When cubic LiAg3Cl4 (space group Pm-3m, #221) is calculated with DFT-PBEsol, the calculated VBM–CBM gap is 0.91 eV.
We ran HSE06@PBE on the (110) surface of zinc-blende SiGe (space group F-43m) (4.0 Å film, hydrogen-capped) and found that its calculated VBM–CBM gap is 2.84 eV. When Si0.5Ge0.5 (alloy, amorphous) is measured, the optical gap is 1.45 eV (film, hydrogenated a-Si,Ge:H, about 50 at.% Ge, glow discharge, Tauc plot).
We ran HSE06@PBE on tetragonal LaOI (space group P4/nmm, #129) and found that its calculated VBM–CBM gap is 5.17 eV. In experiments on LaOI (P4/nmm), the optical gap is 4.82 eV (powder, diffuse reflectance edge).
We ran r2SCAN+rVV10 on a 2D sheet of rhombohedral SnSb2Te4 (space group R-3m, #166) (2L) and found that its calculated VBM–CBM gap is 0.55 eV.
When the (1 0 0) surface plane of orthorhombic SnSi2Ge3 (space group Pmn2_1, #31) (film thickness: 4.0 Å, termination: H) is calculated with DFT-HSE06, the calculated VBM–CBM gap is 2.80 eV.
We ran PBE0@PBE on stolzite (PbWO4) and found that its calculated VBM–CBM gap is 5.04 eV. Measurements on it find an optical gap of 3.8 eV (Urbach fit of room-temperature absorption edge).
We ran DFT-PBEsol on the (001) surface of GeSiO4 (space group P-421m) (5.6 Å film) and found that its calculated VBM–CBM gap is 2.82 eV.
We ran DFT-PBEsol on Nb2RuWO8 (space group P-1) and found that its calculated VBM–CBM gap is 0.00 eV.